NiCrV$_4$O$_{12}$ (No. 1) was studied in r2SCAN+U, where its mean on site force constant (Ni) equals 159 N/m, its mean on site force constant (Cr) equals 288 N/m, its mean on site force constant (V) equals 672 N/m and its mean on site force constant (O) equals 239 N/m.

Within r2SCAN+U, Y$_2$FeRuO$_7$ (No. 74) (remark: without LO-TO splitting) is found to have a highest zone-center phonon frequency of 749 cm-1.

BiAsTe3 (P21/m) was studied in r2SCAN + SOC (remark: The undoped crystal's own electrons and holes change the coefficient by 10 μV/K or more up to 10¹⁸ per cm³ at 300 K, up to 10²⁰ at 600 K and up to 10²⁰ at 900 K, and the second set's often at heavier doping and lower temperature too. Those values, of which some even have their sign reversed, hang on the gap, and on giving electrons and holes the same relaxation time. r2SCAN usually makes a gap too narrow. HSE06 gives these bands a gap of 0.40 eV), where its undoped Seebeck coefficient (third, 300 K) equals -249 μV/K, its undoped Seebeck coefficient (third, 600 K) equals -26 μV/K and its undoped Seebeck coefficient (third, 900 K) equals 20 μV/K.

orthorhombic CaNbO$_3$ was studied in DFT (r2SCAN), where its compliances at 0 K (S11) equals 5.64 1/TPa, its compliances at 0 K (S22) equals 3.59 1/TPa, its compliances at 0 K (S33) equals 5.76 1/TPa, its compliances at 0 K (S12) equals -0.99 1/TPa, its compliances at 0 K (S13) equals -2.94 1/TPa and its compliances at 0 K (S23) equals -0.72 1/TPa.

Ba$_2$AgAlS$_4$ (No. 14) was studied in r2SCAN+rVV10, where its mean phonon frequency (Ag) equals 77 cm-1, its mean phonon frequency (Ba) equals 85 cm-1, its mean phonon frequency (Al) equals 332 cm-1 and its mean phonon frequency (S) equals 217 cm-1.

Within r2SCAN+U, BaMnAlF7 (C2/c) (at 300 K) is found to have a lattice thermal conductivity within one 100 nm grain (a) of 0.83 W/(m K), a lattice thermal conductivity within one 100 nm grain (b) of 0.96 W/(m K) and a lattice thermal conductivity within one 100 nm grain (c) of 1.0 W/(m K).

V3Si2O8 (Pc) was studied in r2SCAN+U and HSE06, where its strongest infrared line equals 861 cm-1, its strongest infrared line's intensity equals 1754 km/mol, its total infrared intensity equals 15741 km/mol and its highest polar longitudinal frequency equals 1060 cm-1.

Y$_3$O$_2$F$_5$ (No. 62) (evaluated at temperature T = 600 K) was studied in DFT (r2SCAN), where its frequency below which heat is carried in 100 nm grains (50%) equals 76 cm-1 and its frequency below which heat is carried in 100 nm grains (90%) equals 213 cm-1.

Within r2SCAN + SOC, ordered GeTe$_{0.5}$Se$_{0.5}$ (No. 26) (remark: The undoped crystal's own electrons and holes change the coefficient by 10 μV/K or more up to 10¹⁹ per cm³ at 600 K and up to 10²⁰ at 900 K, and the second set's often at heavier doping and lower temperature too. Those values hang on the gap, and on giving electrons and holes the same relaxation time. r2SCAN usually makes a gap too narrow. HSE06 gives these bands a gap of 0.36 eV) is found to have a undoped conductivity over relaxation time (300 K) of 0.017 ×10¹⁸ per Ω m s, a undoped conductivity over relaxation time (600 K) of 0.78 ×10¹⁸ per Ω m s and a undoped conductivity over relaxation time (900 K) of 3.7 ×10¹⁸ per Ω m s.

Within DFT (r2SCAN), zirconium(IV) sulfide (ZrS$_2$) (No. 227) is found to have a rms displacement along one axis at 0 K (Zr) of 0.042 Å and a rms displacement along one axis at 0 K (S) of 0.051 Å.

Holes in Pt$_2$In$_2$O$_7$ (No. 227) was studied in r2SCAN + SOC, where its Seebeck coefficient at 600 K (doping 1e+18 per cm³) equals 723 μV/K, its Seebeck coefficient at 600 K (doping 1e+19 per cm³) equals 525 μV/K, its Seebeck coefficient at 600 K (doping 1e+20 per cm³) equals 330 μV/K and its Seebeck coefficient at 600 K (doping 1e+21 per cm³) equals 160 μV/K.

Within HSE06 + SOC, holes in Sr$_2$SnS$_3$ (No. 71) is found to have a Seebeck coefficient at 600 K (doping 1e+18 per cm³) of 686 μV/K, a Seebeck coefficient at 600 K (doping 1e+19 per cm³) of 487 μV/K, a Seebeck coefficient at 600 K (doping 1e+20 per cm³) of 289 μV/K and a Seebeck coefficient at 600 K (doping 1e+21 per cm³) of 90 μV/K.

AlCrRhO6 (P42nm) was studied in DFT (r2SCAN), where its rms displacement along one axis at 0 K (Al) equals 0.043 Å, its rms displacement along one axis at 0 K (Cr) equals 0.037 Å, its rms displacement along one axis at 0 K (Rh) equals 0.028 Å and its rms displacement along one axis at 0 K (O) equals 0.050 Å.

titanium(IV) fluoride (TiF$_4$) (No. 2) was studied in r2SCAN+rVV10 (remark: without LO-TO splitting), where its highest zone-center phonon frequency equals 785 cm-1.

α-sodium trioxovanadate(V) (No. 15) was studied in DFT (r2SCAN), where its strongest infrared line equals 674 cm-1, its strongest infrared line's intensity equals 1779 km/mol, its total infrared intensity equals 3595 km/mol and its highest polar longitudinal frequency equals 1027 cm-1.

ordered Cd$_{0.2}$Zn$_{0.8}$S (No. 156) was studied in DFT (r2SCAN), where its largest shear thickness coupling k2 equals 1.2 %, its largest clamped film e31f equals 0.25 C/m² and its largest harvesting figure equals 0.8 GPa.

Ag(AsF$_6$)$_2$ (No. 2) was studied in r2SCAN+rVV10 and HSE06, where its static dielectric constant equals 4.5.

21R hexagonal perovskite Ba$_7$Ca$_2$Mn$_5$O$_{20}$ was studied in r2SCAN+U (remark: has imaginary modes; without LO-TO splitting), where its highest zone-center phonon frequency equals 882 cm-1.

When FeSiO3 (Pbca) is measured, the volume is 10.94 Å³/atom (297 K, diffraction). FeSiO3 (C2/c) was studied in r2SCAN+U, where its volume equals 11.2 Å³/atom.

Ca$_3$InP$_3$ (No. 62) (evaluated at temperature T = 300 K) was studied in DFT (r2SCAN), where its frequency below which heat is carried in 100 nm grains (50%) equals 60 cm-1 and its frequency below which heat is carried in 100 nm grains (90%) equals 167 cm-1.

Within DFT (r2SCAN), K3Si(NO3)F6 (P63/mmc) is found to have a rms displacement along one axis at 0 K (K) of 0.064 Å, a rms displacement along one axis at 0 K (Si) of 0.049 Å, a rms displacement along one axis at 0 K (N) of 0.060 Å, a rms displacement along one axis at 0 K (O) of 0.073 Å and a rms displacement along one axis at 0 K (F) of 0.072 Å.

indium manganite (MnInO$_3$) (No. 185) (evaluated at temperature T = 600 K) was studied in r2SCAN+U, where its cubic forces at classical thermal displacements percent of harmonic equals 23, its four phonon percent of heat carrying phonons scattering equals 15 and its tunnelling percent of conductivity equals 30.

Within HSE06 + SOC, electrons in CaBi2HfO6 (R3) is found to have a Seebeck coefficient at 300 K (doping 1e+18 per cm³) of -570 μV/K, a Seebeck coefficient at 300 K (doping 1e+19 per cm³) of -373 μV/K, a Seebeck coefficient at 300 K (doping 1e+20 per cm³) of -183 μV/K and a Seebeck coefficient at 300 K (doping 1e+21 per cm³) of -49 μV/K.

In experiments on ZnGeAs2 (I-42d), the formation enthalpy is -73.2 kJ/mol. ZnGeAs2 (P-4m2) was studied in DFT (r2SCAN), where its formation energy equals -0.20 eV/atom.